At the DFT-r2SCAN level, tetragonal SrZrPd2 in P4/mmm (-1% (001) biaxial strain) (remark: doubtful: the k-mesh, or the interpolation on it, may be too coarse) shows a volume of 21.8 Å³/atom.

According to AM05, rhombohedral GaBAs2 in R3m (pressurized to 7.5 GPa) has a volume of 16.8 Å³/atom.

According to r2SCAN-L, tetragonal NiAuIn2 in P4/mmm (pressurized to 10 GPa) has a volume of 16.5 Å³/atom.

At the DFT-r2SCAN level, trigonal TiPb2O6 in P-31m shows a volume of 12.3 Å³/atom.

According to HSE06+D3(BJ), triclinic C2F6O3 in P-1 (pressurized to 1.5 GPa) has a volume of 11.5 Å³/atom. Measurements on C2F6O3 (P-1) at ambient pressure find a volume of 12.73 Å³/atom (diffraction).

According to LAK, tetragonal CeSnO4 in P4/mmm (1:1 superlattice) has a volume of 12.5 Å³/atom.

At the DFT-PBEsol level, tetragonal CsNaHgTe2 in I-4m2 shows a volume of 34.7 Å³/atom.

At the r2SCAN+D3(BJ) level, trigonal Nb4S3Se5 in P3m1 (uniaxial strain ε = +2.4% along [1-100]) shows a volume of 21.5 Å³/atom.

According to DFT-PBEsol, tetragonal Cs2SeF2Cl4 in I4/mmm (uniaxial strain ε = +2.25% along [110]) has a volume of 28.5 Å³/atom.

At the SCAN level, wurtzite MgSe in P63mc shows a volume of 26.1 Å³/atom.

At the DFT (LDA) level, SrSiO3 in Pm-3m (-1.6% uniaxial strain along [110]) shows a volume of 9.5 Å³/atom. Measurements on unstrained SrSiO3 (C2/c) find a volume of 14.87 Å³/atom (293 K, diffraction).

According to DFT-r2SCAN, WGe5C6 in C222 (at 6 GPa) has a volume of 12.0 Å³/atom.